Simulation summary

We ran r2SCAN meta-GGA on ScTi2Mo2Ru2(10-17) in R-3m and found that its surface formation energy is 2.52 J/m2.
When BaPbS4(110) in I4 is calculated with r2SCAN meta-GGA, the surface formation energy is 0.49 J/m2.
We ran HSE06 hybrid DFT on Cs2TcO3F3 in P3m1 and found that its theoretical minimum direct band gap is 4.73 eV.
When MgGe(BO3)2 in R-3 (compare: mixture) is calculated with PBEsol against the same mixture relaxed again, the ΔE vs. competing-phase mixture (PBEsol) is 6 meV per atom.
We ran HSE06 hybrid DFT on Zr2N2S in P6_3/mmc and found that its theoretical energy band gap is 1.42 eV. When Zr2N2S (P63/mmc) is measured, the optical gap is 2.9 eV (film, nanostructure, 99 nm, ellipsometry).
We ran r2SCAN meta-GGA on Y15Zr2N19 in P4/mmm and found that its heat of formation is -1.82 eV atom⁻¹.
We ran G₀W₀@r2SCAN (with r2SCAN's spin-orbit coupling added) on Lu2MgSiO6 in P2_1/c and found that its theoretical direct bandgap Eg,dir (G0W0 with SOC) is 8.64 eV and its theoretical G₀W₀+SOC gap difference Eg(direct) − Eg(fundamental) is 0.11 eV.
We ran r2SCAN meta-GGA on Ba29MoO32 in Cmmm and found that its ρ is 5.75 g cm⁻³, its formation energy with respect to competing phases is 75 meV per atom and its atomization energy per atom is 5.20 eV atom⁻¹.
We ran r2SCAN+rVV10 on LiMg2AlTe4 in Pmn2_1 and found that its modulus of elasticity in shear is 13 GPa and its elastic modulus (E) is 35 GPa.
We ran r2SCAN meta-GGA on Li5AlO4 in Pmmn and found that its bulk modulus B is 87 GPa.
When SbSeBr(001) in P2_1/m is calculated with r2SCAN+D4, the ionization energy is 5.98 eV.
We ran r2SCAN meta-GGA on hexagonal Mn2P and found that its V/N is 12.4 A^3/atom. Measurements on it find a volume of 12.26 Å³/atom (diffraction).
When MoTeSe in Pnnm is calculated with r2SCAN meta-GGA, the ρ is 6.85 g cm⁻³, the formation energy with respect to competing phases is 10 meV per atom and the atomization energy per atom is 3.99 eV atom⁻¹.
When Mg8Hg3Al2Se12S2(001) in P-4m2 is calculated with HSE06, as a correction to r2SCAN+rVV10, the HSE06 E_vac − E_VBM at the most stable surface is 7.45 eV and the electron affinity (EA) from the HSE06 hybrid functional is 5.85 eV.
When ScNb3S6 in P6_322 is calculated with r2SCAN meta-GGA, the net magnetization is 0.00 μB per atom.
When Ba3BiAs3 in P2_13 is calculated with r2SCAN+rVV10, the modulus of elasticity in shear is 16 GPa and the elastic modulus (E) is 42 GPa.